{"compound": "GeSi2N4", "space_group": "P21/m", "system": "neutral H interstitial, 28-atom cell, from the pure elements", "method": "SCAN", "remark": "doubtful: it includes the strain energy of another functional's geometry", "defect formation energy [eV]": 3.05}
{"compound": "Na3Cl2Br", "space_group": "P-6m2, hexagonal", "method": "MACE-MPA-0 (machine-learned potential)", "volume per atom [Å^3/atom]": 25.1}
{"compound": "GaInAsBi", "space_group": "R3m", "system": "(11-20) surface, 8.9 Å film", "method": "DFT (PBE)", "calculated minimum direct energy gap [eV]": 0.488}
{"compound": "TiSTe", "space_group": "P3m1, trigonal", "system": "free-standing 2D crystal, 2L", "method": "PBE+D3(BJ)", "energy of cleavage [J m⁻²]": 0.57}
{"compound": "ceria (ceric oxide)", "space_group": "Fm-3m, cubic", "experimental value": "volume 13.20 Å³/atom (diffraction)", "method": "SevenNet-0 (machine-learned potential)", "volume per atom [Å^3/atom]": 13.6}
{"compound": "HfZr3Se2S6", "space_group": "C2, monoclinic", "method": "r2SCAN meta-GGA", "volume per atom [Å^3/atom]": 24.6}
{"compound": "HfTe5 (hafnium pentatelluride)", "system": "free-standing 2D crystal", "method": "DFT (PBE)", "remark": "doubtful: the k-points may have missed a band edge, or a crossing of bands", "electron affinity χ [eV]": 4.32}
{"compound": "AlB2N2P", "space_group": "Cm, monoclinic", "method": "PBE+D3(BJ)", "arithmetic mean of the Voigt and Reuss shear moduli [GPa]": 48.79, "aggregate Young's modulus Y (VRH) [GPa]": 121.4, "isotropic Poisson ratio (VRH)": 0.244}
{"compound": "GaAlP2", "space_group": "P3m1, trigonal", "method": "DFT (PBEsol)", "volume per atom [Å^3/atom]": 20.3}
{"compound": "CoPdSi2 (001)", "space_group": "P21, monoclinic", "system": "slab thickness = 13.8 Å", "method": "revPBE", "vacuum work function [eV]": 4.61}
{"compound": "HfC (hafnium(IV) carbide)", "system": "thin film exposing the (001) face, around 12 Å in thickness", "method": "DFT (PBE)", "N(E) within ~0.2 eV of E_F [states/eV per atom]": 0.144}
{"compound": "BaZrS3 (barium zirconium trisulfide)", "space_group": "P3m1, trigonal", "system": "(11-20) facet, slab thickness = 6.7 Å", "method": "DFT (PBEsol)", "electron affinity χ [eV]": 3.58}
{"compound": "Sn2Si3CGe4", "space_group": "Imm2, orthorhombic", "system": "point defect Bi_Ge (site 1 of 4), doped with 25% bismuth", "method": "r2SCAN meta-GGA", "unit cell dimension a [Å]": 4.038, "lattice constant b [Å]": 3.979, "unit cell dimension c [Å]": 28.78, "average nearest-neighbor distance at the 4-coordinate dopant site [Å]": 2.691, "atomic volume change ΔΩ/Ω_0 [%]": 8.299}
{"compound": "Zr2Co2In", "space_group": "P4/mbm, tetragonal", "method": "DFT (PBEsol)", "enthalpy of formation [eV atom⁻¹]": -0.40}
{"compound": "ZrCoH3 (zirconium cobalt trihydride)", "space_group": "Cmcm, orthorhombic", "system": "(100) facet, slab thickness = 3.5 Å", "method": "PET-OMat-S (machine-learned potential)", "surface energy [J m⁻²]": 1.31}
{"compound": "ZrTiN", "space_group": "Cmmm", "method": "DFT (PBEsol)", "volume per atom [Å^3/atom]": 13.8}
{"compound": "AgAu", "space_group": "P4/mmm, tetragonal", "method": "DFT (PBE)", "remark": "doubtful: it includes the strain energy of another functional's geometry", "alloy formation energy referenced to the Fm-3m phases of silver and gold [meV atom⁻¹]": -61.74}
{"compound": "cubic strontium difluoride (111)", "space_group": "Fm-3m, cubic", "system": "slab thickness = 10.1 Å", "experimental value": "SrF2 (Fm-3m): ionisation energy 10.96 eV (printed as work function, Fermi energy plus half the gap)", "method": "DFT (PBE)", "ionization potential (IP) [eV]": 7.67}
{"compound": "fcc palladium", "experimental value": "volume 14.75 Å³/atom (diffraction)", "method": "DFT (PBE)", "volume per atom [Å^3/atom]": 15.4}
{"compound": "Pt4SSe7", "space_group": "Pm, monoclinic", "method": "rev-vdW-DF2", "remark": "doubtful: it relaxed to a cell whose proportions differ from the given one's by over 8%", "N(E) within ~0.4 eV of E_F [states/eV per atom]": 0.284}
{"compound": "In2AlNSb2", "space_group": "I-4m2", "system": "(100) surface, 6.2 Å film", "method": "DFT (PBEsol)", "mean NN distance [Å]": 2.424, "film thickness (nucleus to nucleus) [Å]": 5.191, "closest atom–atom distance [Å]": 2.132}
{"compound": "FeCo2Pt (110)", "space_group": "Pmmm, orthorhombic", "system": "slab thickness = 8.4 Å", "method": "DFT (PBE)", "vacuum work function [eV]": 4.83}
{"compound": "TaNbWSi6", "space_group": "P2, monoclinic", "system": "point defect Ga_Si (next to 1 Nb, 9 Si, 1 Ta and 3 W), substituted fraction x = 1/24", "method": "DFT (PBEsol)", "N(E) within ~0.4 eV of E_F [states/eV per atom]": 0.309}
{"compound": "ZrSSe", "space_group": "C2/m, monoclinic", "method": "DFT-LDA", "electron band mass [m_0]": 0.57}